SmCoSi (P4/nmm): theory against experiment

Lattice constant c: calculated: PBEsol 7.069 Å | measured: 6.776 Å
Lattice constant a: calculated: PBEsol 3.875 Å | measured: 4.01 Å